Computed values

* C4H7BrINS2 (space group Cc), -3% uniaxial strain along [100]: HSE06+D3 V/N 14.5 A^3/atom [expt.: unstrained C4H7BrINS2 (Cc): volume = 14.56 Å³/atom (293 K, diffraction)]
* Al1 C2 Ga1 Ti4 (space group P-6m2): LDA V/N 13.1 A^3/atom